Simulation summary

r2SCAN+rVV10 predicts that the rhombohedral Y6PoO12(0001) surface [#148] has an ionization energy of 6.3 eV.

r²SCAN gives the trigonal SrAlGeF(11-20) surface [#156] an E_surf of 0.9 J/m^2.

r2SCAN with the coupling to phonons predicts that monoclinic Ho5SiSe5 [#12] has a Sommerfeld coefficient γ (r2SCAN, SOC-corrected where applicable) of 5.92 mJ/(mol K²).

first-order quasi-harmonic phonons in HSE06 (with r2SCAN's k-mesh correction) predicts that orthorhombic SrSi6N8 [#44] has a V(300 K) from first-order QHA with HSE06 of 11.81 Å³ per atom and a fraction of the positive expansion contribution compensated by NTE modes (mode Grüneisen parameter γi < 0) at 300 K, calculated with HSE06 of 5 %. When it is measured, the volume is 11.64 Å³/atom (diffraction).

r2SCAN+rVV10 gives NaAsTe2 [R-3m] a G of 23 GPa and an E-modulus of 58 GPa.

HSE06 predicts that Ru2SeS3 [P21] has a computed bandgap of 1.5 eV.

r2SCAN+U gives rhombohedral NiO2 [#166] a net spin moment of 0.0 μB/atom.

AMSET (r2SCAN's bands fitted to HSE06's, with spin-orbit coupling) predicts that chalcopyrite MgGeP2 (temperature: 300, bands: hse06, carriers: holes, doping: 19) has a p-type carrier mobility at 300 K computed with AMSET of 286 cm²/(V s), a μh (AMSET, 300 K, second-best axis) of 194 cm²/(V s), a fraction of hole scattering due to polar phonons in the pure crystal at 300 K of 92 %, a polar optical phonon scattering rate of holes in the pure crystal at 300 K of 12.3 per ps, a hole drift mobility μ computed using AMSET at a carrier density of 10¹⁹ cm⁻³ and 300 K of 113 cm²/(V s) and an AMSET-predicted p-type electrical conductivity at a carrier density of 10¹⁹ cm⁻³ and T = 300 K of 181 S/cm.

Meep, on PBEsol gives tetragonal Ti2Bi [#139] (gap: HSE06, wavelength: 248, period: 100, width: 30, height: 150) a WGP ER (λ = 248 nm) of 32.2 dB and a transmittance of the wire-grid polariser at a wavelength of 248 nm of 48 %.

r²SCAN predicts that orthorhombic Ra2Ge [#62] (remark: without scattering by electrons; metallic, and in good metals electrons carry most of the heat; the lattice part leaves out scattering by electrons, so may be too high) has an aa component of the lattice thermal conductivity tensor at 300 K (BTE with r2SCAN force constants) of 0.64 W/m·K, a κph(300 K) parallel to b from the Peierls–Boltzmann equation at the r²SCAN level of 0.66 W/m·K, a κL,c(300 K) from DFT (r2SCAN) + phonon BTE of 0.62 W/m·K, an isotope-pure κph at T = 300 K, averaged over directions (BTE, r2SCAN) of 0.64 W/m·K and a lattice thermal conductivity along the most conductive direction at 300 K (BTE, r2SCAN) of 0.66 W/m·K.

r²SCAN predicts that the (001) surface of RbTiTaO5 [Pnma] has an ionization energy of 5.7 eV.

r2SCAN+U gives Mn2SiO4 [Pnma] a highest magnetic moment on any atom of 4.26 μB, a magnetic polarization J of 0.00 T and a FM stabilisation energy against the most favourable competing order of -23 meV per magnetic atom. When it is measured, the ordered moment is 2.56 μB (tephroite, single crystal, for Mn, 20 K, M1 site, antiferromagnetic component, in applied magnetic field, polarized neutron diffraction).

r²SCAN gives cadmium thiogallate (CdGa2S4) a bulk elastic modulus of 44 GPa.

r²SCAN gives orthorhombic LaPdSi2 [#63] a mass per unit volume of 6.35 g/cc, an energy above the convex hull of competing phases of 16 meV atom⁻¹, a cohesive energy of 5.24 eV atom⁻¹ and a D(EF) of 0.37 per eV per atom.

HSE06 predicts that triclinic Nb2S9 [#2] has a computed bandgap of 2.0 eV.

a symmetry test for piezoelectricity gives tetragonal SrMg2Ga2N4 [#83] a maximum energy harvesting figure of merit e31,f²/ε of 0.0 GPa, a hydrostatic piezoelectric coefficient dh of 0.0 pC/N, a highest piezoelectric charge constant in shear of 0.0 pC/N and a max. thickness-shear k² of 0.0 %.

HSE06 gives orthorhombic ordered MgTe0.75S0.25 [#25] (remark: without LO-TO splitting) a maximum zone-center phonon frequency (no LO-TO splitting) of 318 cm^-1.

r²SCAN gives monoclinic Tb3Pt4Ga7 [#12] (remark: 4f moments left out) a net spin moment of 0.0 μB/atom.

HSE06 predicts that trigonal ordered Cd0.125Zn0.875O [#156] has a lattice thermal conductivity along the most conductive direction at 300 K from the Boltzmann transport equation with HSE06 of 20.08 W/m·K.

r²SCAN gives BaGeO3 [P212121] a bulk elastic modulus of 56 GPa.

rev-vdW-DF2 predicts that tetragonal MgGa2SnN4 [#121] has a net spin moment of 0.0 μB/atom.

Boltzmann equation in PET-MAD, on a structure that the potential relaxed and DFT didn't gives tetragonal CaMg3GeN4 [#88] (temperature: 300) a wave-like tunneling fraction of κL at 300 K from the Boltzmann transport equation with a machine learning potential of 20.98 %, a four-phonon scattering fraction for heat-carrying phonons at 300 K (BTE, MLIP) of 5.8 %, a phonon mean-free-path at a normalised accumulated thermal conductivity of 0.5 at 300 K (Peierls–Boltzmann equation, ML interatomic potential) of 35.2 nm, a lattice contribution to the a-axis thermal conductivity at 300 K (MLFF + BTE) of 4.30 W/m·K, a MLIP-based phonon thermal conductivity in the b direction at 300 K from Boltzmann transport theory of 4.30 W/m·K and a lattice thermal conductivity along [001] at 300 K obtained by solving the BTE with MLIP force constants of 3.82 W/m·K.

r²SCAN gives tetragonal La2SnO [#129] a mass per unit volume of 6.42 g/cc, an energy above the convex hull of competing phases of -6 meV atom⁻¹, a cohesive energy of 5.57 eV atom⁻¹ and a D(EF) of 0.28 per eV per atom.

HSEsol gives orthorhombic MgBe2Se3 [#36] a net spin moment of 0.0 μB/atom.

HSE06 with spin-orbit coupling where it matters, at 300 K gives orthorhombic InAsSe [#62] a hole density-of-states effective mass (HSE06) of 1.18 mₑ.

r²SCAN predicts that the (001) surface of BaGaF5 [P212121] has an E_surf of 0.4 J/m^2.

r2SCAN, for the best-conducting or the mean polarisation predicts that NiAs-type TiSb (remark: above a zero of ε1 at 0.95 eV that is too damped to count) has a lowest plasmon excitation energy (polarization-averaged or polarized along the best-conducting direction) of 18.11 eV.

HSE06 predicts that tetragonal Li2TiF6 [#136] has a V/N of 11 Å³ per atom. In experiments on it, the volume is 10.64 Å³/atom (diffraction).

r2SCAN+U gives CrNb(P2O7)2 [P1] (temperature: 600) (remark: without scattering by spins) a r2SCAN+U Boltzmann-transport lattice thermal conductivity κl along the highest-κ direction at 600 K of 2.79 W/m·K, an average lattice thermal conductivity of the isotopically pure crystal at 600 K (BTE, r2SCAN+U) of 2.16 W/m·K, an a-axis lattice thermal conductivity κ_lat at 600 K (r2SCAN+U, phonon BTE) of 2.63 W/m·K, a b-axis lattice thermal conductivity κl at T = 600 K from Boltzmann transport theory at the r²SCAN+U level of 2.19 W/m·K and a phonon thermal conductivity in the c direction at 600 K from the BTE with r2SCAN+U force constants of 1.87 W/m·K.

HSE06 gives cinnabar (HgS) [#154] a computed bandgap of 2.2 eV. Measurements on it find a band gap of 2.0 eV (red form).

DD-r2SCANH with spin-orbit coupling gives Ca2HgCdSe4 [I-42m] a lowest direct band-to-band transition energy minus band gap in DD-r2SCANH of 0.07 eV.

r²SCAN predicts that the (001) surface of Ru3Si [P4/mmm] has an electron work function of 4.7 eV.